Simulation summary

monoclinic C$_{5}$H$_{8}$NO$_{3}$PS (P2$_{1}$/c); HSE06+D3; volume 10.2 Å³/atom; vs expt.: volume 10.47 Å³/atom (180 K, diffraction)
tetragonal Sr$_{2}$CoO$_{3}$Cl (P4/nmm), magnetic ordering: ferromagnetic; PBEsol; volume 14.9 Å³/atom; vs expt.: Sr2CoO3Cl (P4/nmm): volume 15.22 Å³/atom (diffraction)